Simulation summary

RuCo<sub>2</sub>Si<sub>6</sub> [P-3m1, no. 164] by GGA-PBEsol -> electronic density of states near the Fermi level (within about 0.2 eV) 0.351 states/eV per atom
AgCu<sub>2</sub>Ge [F-43m, no. 216], 6 GPa by WC -> electronic density of states near the Fermi level (within about 0.2 eV) 0.221 states/eV per atom, mean Fermi velocity ⟨v<sub>F</sub>⟩ 10.42 10⁵ m/s
hcp Cu [P63/mmc], at 3 GPa by GGA-PBE -> volume 12 Å³/atom; vs experiment: Cu (Fm-3m) at ambient pressure: volume 11.50 Å³/atom (diffraction)
ZnCu<sub>2</sub> [I4/mmm, no. 139], (001) biaxial strain, ε<sub>∥</sub> = +2%, ε<sub>⊥</sub> = 0 by GGA-PBE -> electronic density of states near the Fermi level (within about 0.2 eV) 0.310 states/eV per atom, mean Fermi velocity ⟨v<sub>F</sub>⟩ 10.98 10⁵ m/s, mean in-plane stress σ<sub>∥</sub> (positive = tensile) 4.404 GPa
Pb<sub>2</sub>SnNb<sub>3</sub>O<sub>9</sub> [P-3m1, no. 164], biaxially strained by -1.6% in the (0001) plane by GGA-PBEsol -> electronic density of states near the Fermi level (within about 0.4 eV) 0.349 states/eV per atom, elastic strain energy 1.056 meV per atom, mean in-plane stress σ<sub>∥</sub> (positive = tensile) -0.879 GPa
B2 PdMn [Pm-3m, no. 221] by GGA-PBE (remark: doubtful) -> electronic density of states near the Fermi level (within about 0.4 eV) 0.593 states/eV per atom
PbSnHfTiO6 [F-43m], at 6 GPa by GGA-PBEsol -> a-axis lattice constant 7.945 Å, calculated density 8.586 g/cm3, average nearest-neighbor distance 2.117 Å, shortest Ti–neighbor distance in the first coordination shell 1.929 Å, longest center-to-vertex distance in the Ti coordination polyhedron 1.929 Å, (V − V<sub>0</sub>)/V<sub>0</sub> -2.973 %
La<sub>2</sub>FeTiS<sub>6</sub> [Fm-3m, no. 225], 4.5 GPa by GGA-PBEsol -> volume 18 Å³/atom
Sc<sub>5</sub>In<sub>2</sub>N<sub>7</sub> [C2/m, no. 12], biaxially strained by -1.5% in the (001) plane by PET-OMat-S (machine-learned potential) -> elastic strain energy 6.987 meV per atom, mean in-plane stress σ<sub>∥</sub> (positive = tensile) -6.359 GPa
MnBi<sub>2</sub>P<sub>2</sub>I<sub>2</sub> [R-3m, no. 166], biaxially strained by -0.5% in the (0001) plane by rev-vdW-DF2 (remark: doubtful) -> electronic density of states near the Fermi level (within about 0.2 eV) 0.165 states/eV per atom, electron spin polarization in an energy window around E<sub>F</sub> -14.00 %
CoSb<sub>2</sub>Te<sub>4</sub>, sheet, under an in-plane biaxial strain of -0.75% by GGA-PBE -> vacuum work function 4.1 eV
cubic scandium nitride, biaxially strained by -2.25% in the (001) plane by SCAN -> elastic strain energy 22.15 meV per atom, mean in-plane stress σ<sub>∥</sub> (positive = tensile) -13.77 GPa
cinnabar-type cadmium telluride by GW (G0W0 from PBE) (remark: doubtful: the step to a band edge, which was taken from another method's bands, may not hold here) -> computed smallest direct gap 0.755 eV; vs experiment: CdTe (F-43m): band gap 1.5 eV (bulk)
Sb<sub>2</sub>Ga<sub>3</sub>As<sub>5</sub> [Cm, no. 8] by GGA-PBE (remark: doubtful: the cells may differ in a second way, such as a distortion that only some of them made, so their differences needn't come from the stated change) -> mean bond length between the Sb site and its 4 nearest neighbours 2.903 Å
La<sub>2</sub>MnSnO<sub>6</sub> [C2/m, no. 12], uniaxially strained by +2% along [100] by PET-OMat-S (machine-learned potential) -> elastic strain energy 2.196 meV per atom, applied uniaxial stress (σ > 0 for tension) 2.506 GPa
Ru2GaBi [P21] by GGA-PBEsol -> electronic density of states near the Fermi level (within about 0.2 eV) 0.787 states/eV per atom